AlGaMgO4 [R3m], Si substituting for Al, 1 in 4 / PBE / length of lattice vector a: 3.083 Å / unit-cell parameter c: 28.35 Å / average distance from the dopant site to its 6 nearest neighbors: 1.907 Å / ΔV$_{atom}$/V$_{atom}$: 4.534 %
MoMn [Cmmm], (100) surface, 10.9 Å film / PET-OMat-S (machine-learned potential) / surface formation energy: 2.74 J/m^2
cubic SnS$_{2}$ (tin disulfide) [Fd$\bar{3}$m, no. 227] / MACE-MPA-0+D3(BJ) (machine-learned potential) / V/N: 22.7 A^3/atom
RuCu2Al6 [P-3m1], Pd substituting for Ru, 1 in 4 / PBEsol / density of states within about 0.4 eV of the Fermi energy: 0.358 states/eV per atom
TiMoTe4 [P-6m2], In substituting for Mo, 1 in 4 / rev-vdW-DF2 / length of lattice vector a: 3.713 Å / unit-cell parameter c: 13.58 Å / average distance from the dopant site to its 6 nearest neighbors: 2.957 Å / ΔV$_{atom}$/V$_{atom}$: 3.569 %
trigonal TiO$_{2}$ (titanium dioxide) [P3$_{2}$21, no. 154], (10$\bar{1}$1) slab, 7.8 Å slab / HSE06 / ionization potential (IP): 8.96 eV [observed: TiO2 (phase not stated): ionisation energy 7.3 eV]
monoclinic ordered Si$_{0.75}$Ge$_{0.25}$ [Cc, no. 9] / PBEsol / V/N: 18.7 A^3/atom
tetragonal ordered In$_{0.5}$Ga$_{0.5}$N [I$\bar{4}$2d, no. 122], (110) slab, 6.8 Å slab / RPBE / EA: 4.19 eV
rhombohedral Hf$_{3}$S$_{5}$Se [R3, no. 146], 2D slab, 3 monolayers / PBE+D3(BJ) / effective mass of electrons: 0.42 mₑ
Ga2SeS [P-6m2], neutral S-on-Se antisite, 72-atom cell, from the pure elements / LDA (remark: doubtful: it includes the strain energy of another functional's geometry) / formation enthalpy: -0.35 eV
tetragonal Ta$_{2}$Si (ditantalum silicide) [I4/mcm, no. 140], (101) slab, 5.8 Å slab / PBE / calculated band gap E$_{g}$: 0.00 eV [observed: bulk Ta2Si (I4/mcm): band gap 0 eV (metallic, no gap)]
orthorhombic Zr$_{2}$Ca$_{2}$SO$_{5}$ [Pmn2$_{1}$, no. 31] / SevenNet-l3i5 (machine-learned potential) / bulk modulus: 115 GPa
AlGa2N3 [P3m1] / RPBE / calculated band gap E$_{g}$: 2.39 eV [observed: AlGa2N3 (alloy, P63mc): band gap 4.09 eV (film, photoluminescence peak)]
monoclinic zirconia [P2$_{1}$/c, no. 14], (100) slab, 15.2 Å slab / revPBE / EA: 3.45 eV [observed: ZrO2 (phase not stated): electron affinity 2.5 eV]
tetragonal ordered Sn$_{0.75}$Ge$_{0.25}$ [P$\bar{4}$m2, no. 115], neutral Sn interstitial (Sn$_\text{i}$), (001)-oriented, in-plane biaxial strain of -1.6%, supercell size 32 atoms / PBE / maximum host-atom displacement: 3.107 Å
trigonal ordered Ga$_{0.5}$Al$_{0.5}$N [P3m1, no. 156] / RPBE / calculated widest DOS gap near the Fermi level E$_{F}$: 2.868 eV / calculated highest occupied to lowest unoccupied eigenvalue gap: 2.868 eV
rhombohedral ordered Zr$_{0.25}$Ti$_{0.75}$N [R$\bar{3}$m, no. 166], (11$\bar{2}$0) slab, 7.7 Å slab / r2SCAN / calculated band gap E$_{g}$: 0.00 eV
triclinic SnZn$_{4}$GeSi$_{2}$N$_{8}$ [P1, no. 1] / PBE / direction-averaged hole mass m$_{h}$ (harmonic mean): 0.625 mₑ / ΔE$_{mix}$ vs. Pc Zn$_{2}$GeSiN$_{4}$ and Pc Zn$_{2}$SnSiN$_{4}$: 0.900 meV per atom
trigonal GaTlSSe [P3m1, no. 156], I incorporated on the Se sublattice (I$_\text{Se}$) (next to 3 Ga), substituted fraction x = 1/8 / vdW-DF-cx / calculated highest occupied to lowest unoccupied eigenvalue gap: 0.000 eV
HfNCl [R-3m], neutral Hf interstitial, under +1.6% of biaxial strain in the (0001) plane (on the ordered crystal's own axes), 24-atom cell / r2SCAN (remark: doubtful: the moment doesn't fit the electron count, so bands are partly filled on this k-mesh) / total magnetization of the cell: 2.114 μ_B / maximum spin magnetic moment on a single atom: 1.118 μ_B
WZrSi2 [Pmc21], (010) surface, 10.0 Å film / PET-OMAD-S (machine-learned potential) / surface formation energy: 2.20 J/m^2
orthorhombic Na$_{2}$CrO$_{4}$ (sodium chromate) [Cmcm, no. 63] / r2SCAN / direction-averaged hole mass m$_{h}$ (harmonic mean): 3.331 mₑ
KTl2Bi3S6 [C2/m] / r2SCAN / average distance from Tl to its 6 nearest neighbors: 3.207 Å / average distance from K to its 6 nearest neighbors: 3.194 Å
InN (indium nitride), thin film exposing the (11$\bar{2}$0) face, approximately 7 Å thick, with Ga on the outermost In sites / PBE0@PBE / EA: 4.44 eV